Simulation summary

| Crystal | Symmetry | Case | Theory | Remark | Atomic volume [Å^3/atom] | expt. |
|---|---|---|---|---|---|---|
| barium silver arsenide BaAg2As2 | I4/mmm | - | TPSS | - | 23.4 | volume = 23.02 Å³/atom (295 K, diffraction) |
| scandium tantalum carbide ScTaC2 | Pmmn | uniaxially strained by -1% along [100] | r2SCAN | - | 11.7 | - |
| calcium ruthenium platinum oxide Ca2RuPtO6 | C2/m | - | PET-OMat-S (machine-learned potential) | - | 11.6 | - |
| V5Te4 | I4/m | - | r2SCAN | doubtful | 23.1 | - |